Crystal & Symmetry & Theory & Average volume per atom [Å^3/atom] & experimental value \\
\hline
Cs2KOsO6 & Cmcm, no. 63 & r²SCAN & 18.7 & - \\
Li2Ca2BN3 & P63/mmc, no. 194 & r²SCAN & 14.3 & - \\
LiRuZnSn & F-43m, no. 216 & r²SCAN & 15.1 & - \\
tristrontium diarsenide & P-3m1, no. 164 & GGA-PBE & 34.1 & - \\
EuPSe3 & P21/c, no. 14 & GGA-PBE & 26.8 & volume = 26.50 Å³/atom (diffraction) \\
LiH & P42/mnm & GGA-PBE & 10.2 & LiH (Fm-3m): volume = 8.45 Å³/atom (diffraction) \\
Li2ReO3 & P4/mmm, no. 123 & r²SCAN & 10.8 & Li2ReO3 (R3c): volume = 8.79 Å³/atom (diffraction) \\
Tl2TeBr6 & P4/mnc & GGA-PBE & 36.2 & volume = 33.10 Å³/atom (diffraction) \\